Simulation summary

[HSE03] ordered In0.5Ga0.5S, ultrathin sheet, in the InGaSe2 lattice: calculated bandgap energy = 1.65 eV
[LAK] tetragonal Sn2Pb3O7 [I4/mmm, tetragonal]: calculated bandgap energy = 2.93 eV
[GLLB-SC] monoclinic SnSSe [P2/m, monoclinic]: calculated bandgap energy = 1.44 eV [experiment: SnSSe (alloy, P-3m1): band gap 1.59 eV (nanostructure, diffuse reflectance)]
[DFT-PBEsol] orthorhombic ordered Ge0.5Si0.5O2 [P2_12_12, orthorhombic], -1.2% biaxial strain parallel to (100): calculated bandgap energy = 3.67 eV
[HSE06@PBE] CaSnO3 [R-3], at 3 GPa: calculated bandgap energy = 4.85 eV [experiment: CaSnO3 (R-3) at ambient pressure: band gap 4.4 eV (powder, optical absorption)]
[HSE06@PBE] PbSb2O6-type calcium metaantimonate [P-31m, trigonal]: calculated bandgap energy = 4.41 eV [experiment: band gap 3.6 eV (layered structure)]
[PBE+D3(BJ)] 2H-gallium(II) sulfide, +1.5% biaxial strain parallel to (0001): calculated bandgap energy = 1.32 eV [experiment: unstrained GaS (P63/mmc): band gap 2.5 eV]
[HSE06+D3(BJ)] Cs6OBr4 [R-3c]: calculated bandgap energy = 2.90 eV
[r2SCAN+rVV10] TaNbS2Te2 [P-6m2], +3% biaxial strain in the (0001) plane: calculated bandgap energy = 0.00 eV
[DFT (r2SCAN)] monoclinic Ni2PtZrSi4 [Pm, monoclinic], +4.5% [010]/[001] shear strain: calculated bandgap energy = 0.00 eV
[DFT (LDA)] fluorite-type PtAl2 [Fm-3m], +2% biaxial strain in the (001) plane, other dimensions held: calculated bandgap energy = 0.00 eV [experiment: unstrained PtAl2 (Fm-3m): band gap 0 eV (a metal, no gap)]
[DFT-PBEsol] Hf2SiC3 [Cm]: calculated bandgap energy = 0.00 eV
[HSE06@PBE] monoclinic TlGeI3 [P2_1/m, monoclinic]: calculated bandgap energy = 2.58 eV
[DFT-PBE] trigonal Mg2Hg2S3Se [P3m1, trigonal] (remark: doubtful: the gap is so narrow that the bands may be crossed or inverted): calculated bandgap energy = 0.03 eV
[HSE06@PBE] cubic Sn (tin) [Fd-3m, cubic], under 8 GPa (remark: doubtful: the step to a band edge, which was taken from another method's bands, may not hold here): calculated bandgap energy = 0.69 eV [experiment: Sn (Fd-3m) at ambient pressure: band gap 0 eV (at an unstated temperature)]
[GW (G0W0@PBE)] ScGaO3 [P63/mmc]: calculated bandgap energy = 4.71 eV
[GW (G0W0@PBE)] rhombohedral YRbS2 [R-3m, rhombohedral]: calculated bandgap energy = 3.86 eV [experiment: YRbS2 (R-3m): band gap 4.04 eV (doped, band edge in photoluminescence excitation)]
[hybrid DFT (HSE06)] B1 lithium chloride, under 3 GPa: calculated bandgap energy = 8.22 eV [experiment: LiCl (NaCl structure, Fm-3m) at ambient pressure: band gap 9.4 eV]
[HSE06@PBE] trigonal Al8Te4Se3S [P3m1, trigonal]: calculated bandgap energy = 1.58 eV
[DFT (LDA)] tetragonal TiO2 (titanium dioxide) [P4_2/mnm, tetragonal], in the VO2 lattice: calculated bandgap energy = 1.84 eV [experiment: unstrained TiO2 (rutile, P42/mnm): band gap 3.0 eV (bulk)]
[PBE0@PBE] GeO2 [C2/c], -0.8% biaxial strain in the (001) plane: calculated bandgap energy = 6.04 eV [experiment: unstrained GeO2 (rutile, P42/mnm): band gap 4.68 eV (10 K, optical absorption)]
[hybrid DFT (HSE06)] cubic barium titanate: calculated bandgap energy = 3.13 eV [experiment: band gap 3.41 eV (thermal gap from high-temperature equilibrium conductivity (above 600 C), conductivity minimum vs PO2)]
[HSE06@PBE] trigonal Zn3Hg3Mg2S8 [P3m1, trigonal], +2% biaxial strain parallel to (0001): calculated bandgap energy = 1.31 eV
[DFT-PBEsol] tetragonal LaNbO4 (lanthanum niobate) [I4_1/a, tetragonal]: calculated bandgap energy = 4.10 eV [experiment: LaNbO4 (monoclinic fergusonite, C2/c): band gap 4.35 eV (powder, UV-vis diffuse reflectance)]
[HSE06@PBE] monoclinic HfGeSiO6 [P2, monoclinic]: calculated bandgap energy = 6.14 eV
[hybrid DFT (HSE06)] rhombohedral ordered ScCl1.5Br1.5 [R3, rhombohedral]: calculated bandgap energy = 4.41 eV
[DFT-PBEsol] orthorhombic MnCd3S4 [Pmm2, orthorhombic]: calculated bandgap energy = 0.88 eV
[DFT-PBE] tetragonal ordered Sn0.5Ge0.5C7 [P-4m2, tetragonal], +0.5% biaxial strain parallel to (001): calculated bandgap energy = 1.74 eV
[DFT-PBE] wurtzite beryllium sulfide [P6_3mc, hexagonal]: calculated bandgap energy = 3.72 eV [experiment: BeS (F-43m): band gap 5.5 eV]
[rev-vdW-DF2] cubic zirconium dihydride: calculated bandgap energy = 0.00 eV
[DFT-PBEsol] trigonal Au3CsAsCl [P3m1, trigonal]: calculated bandgap energy = 0.56 eV
[DFT-PBEsol] CdS (cadmium sulfide), ultrathin sheet: calculated bandgap energy = 0.77 eV